Calculated properties

At the DFT-PBEsol level, Ge5SSe3Te in R3m shows a theoretical band gap of 0.3 eV.
According to DFT-r2SCAN, Ru2Ni2Sr2Si3Ge in C2 (under biaxial strain of +1.5% in the (001) plane) has a density of states within about 0.2 eV of the Fermi level of 0.363 states/eV per atom, an energy relative to the unstrained cell of 4.467 meV/atom and a mean in-plane stress, positive in tension of 2.533 GPa.
According to DFT-PBEsol, ordered Sn0.6Si0.3Ge0.1 in R3m (uniaxially strained by +0.5% along [11-20]) has a lowest optical phonon at the zone centre (negative if imaginary) of 29.31 cm⁻¹.
According to DFT-r2SCAN, Sc2Ba2O5 in C2/m (lattice parameters set to Ba2In2O5 values) (remark: without LO-TO splitting) has a top optical phonon of 597 cm-1.
According to DFT (LDA), NiSiP in F-43m (on the lattice of NiAlP) has a net moment of 0.0 μB/atom.
According to DD-PBE0, Zn5CdMgO7 in R3m has a theoretical smallest direct gap of 1.870 eV.
According to DFT-r2SCAN, AlKSeTe in I2_12_12_1 (lattice parameters set to AgAlSeTe values) has a theoretical smallest direct gap of 2.616 eV.
According to r2SCAN+rVV10, Ta2Si in P-3m1 has a density of states within about 0.2 eV of the Fermi level of 0.359 states/eV per atom and a mean Fermi velocity of 5.136 10⁵ m/s.
According to DFT-r2SCAN, InGaSe3 in Cc has a mean electron mass of 0.16 m_e.
At the DFT-r2SCAN level, CdZnHgMgTe4 in Cm shows a lowest optical phonon at the zone centre (negative if imaginary) of 23.89 cm⁻¹.
According to HSE12s, AuBO2 in C2/m (lattice parameters set to AgBO2 values) has a lowest optical phonon at the zone centre (negative if imaginary) of 88.91 cm⁻¹.
According to DFT-r2SCAN, ScRhNiZn in F-43m has a volume of 14 Å³/atom.
At the MVS level, ordered PdGe0.4Si0.6 in P4/mmm shows a density of states within about 0.2 eV of the Fermi level of 0.413 states/eV per atom.
According to DFT-r2SCAN, TaHfVC3 in Imm2 has a lattice constant a of 3.134 Å, a lattice constant b of 4.450 Å, a lattice constant c of 9.364 Å, a density of 11.35 g/cm³ and a mean distance to the nearest neighbour of 2.187 Å.
At the DFT-PBEsol level, ZnTe in F-43m (+2.25% biaxial strain in the (111) plane) shows a volume of 29 Å³/atom. In the lab, unstrained ZnTe (F-43m) shows a volume of 28.22 Å³/atom (diffraction).
At the PET-OMAD-S (machine-learned potential) level, AgZnSn in F-43m shows a longitudinal speed of sound in a polycrystal of 3.333 km/s, a transverse speed of sound in a polycrystal of 1.177 km/s and an elastic Debye temperature of 144.9 K.
At the r2SCAN+SOC level, Ag2LiMg4 in R-3m shows an energy of formation of -0.1 eV/atom.
According to DFT-PBEsol, Lu4Ba3O9 in R32 has an energy of formation of -3.3 eV/atom.
According to vdW-DF-C09, Nb3Mn2Pd in P4/mmm has a theoretical band gap of 0.0 eV.
According to SevenNet-0 (machine-learned potential), NbTaSnO6 in Cm has a volume of 15 Å³/atom.
At the DFT-r2SCAN level, MoP2 in C2/m shows a density of 5.970 g/cm³, a mean distance to the nearest neighbour of 2.391 Å, a lattice constant a of 8.478 Å, a lattice constant b of 3.170 Å, a lattice constant c of 7.491 Å and a β of the conventional cell of 119.2 °. Experimentally, MoP2 (C2/m) has c = 7.472 Å (X-ray diffraction, on the paper's own axes).
According to DFT-r2SCAN, Ba2CuAuO4 in P4/mmm (-2% biaxial strain in the (100) plane) has a density of states within about 0.2 eV of the Fermi level of 0.464 states/eV per atom, a spin polarisation near the Fermi level of -56.90 %, a largest spin moment on one atom of 0.164 μB and a mean in-plane stress, positive in tension of -3.081 GPa.
According to PET-OMat-S+D3(BJ) (machine-learned potential), ZnIn2SnN4 in I-4 has a lowest optical phonon at the zone centre (negative if imaginary) of 122.6 cm⁻¹.
At the DFT-r2SCAN level, Mg2NaRbAs2 in P4mm (lattice parameters set to KNaMg2As2 values) (remark: without LO-TO splitting) shows a top optical phonon of 309 cm-1.
According to DFT-r2SCAN, KCsBrI in R3m (uniaxially strained by +1% along [0001]) has a lowest optical phonon at the zone centre (negative if imaginary) of 53.02 cm⁻¹, a mean electronic relative permittivity of 2.594, a long-wavelength refractive index (mean over directions) of 1.611 and a birefringence (extraordinary less ordinary index) of 0.008.
According to DFT (LDA), ZnAlInO4 in Imma (remark: doubtful: it includes the strain energy of another functional's geometry) has an energy of mixing from ZnAl2O4 and ZnIn2O4 in the Fd-3m structure of 67.89 meV/atom.
According to HSE12s, PdAuZn in I4mm (remark: doubtful: it relaxed to a cell whose proportions differ from the given one's by over 8%; without LO-TO splitting) has a top optical phonon of 181 cm-1.
At the PET-OMat-S (machine-learned potential) level, AlHfTi6 in P-6m2 (under biaxial strain of -0.5% in the (0001) plane) (remark: without LO-TO splitting) shows a top optical phonon of 246 cm-1.
At the DFT-HSE06 level, CuYP2 in I-4m2 shows a theoretical band gap of 0.0 eV.
According to DFT-r2SCAN, HfScB4 in P6/mmm (1 + 1 superlattice) has a resistivity times mean free path, ρλ (along c) of 12.79 10⁻¹⁶ Ω m².
According to rMS-RPBEl, Ir2SnGeTe8 in P-1 has an energy of formation of -0.2 eV/atom.
At the HISS level, SnCu2Ti in I4/mmm (lattice parameters set to TiPd2Sn values) shows a theoretical band gap of 0.0 eV.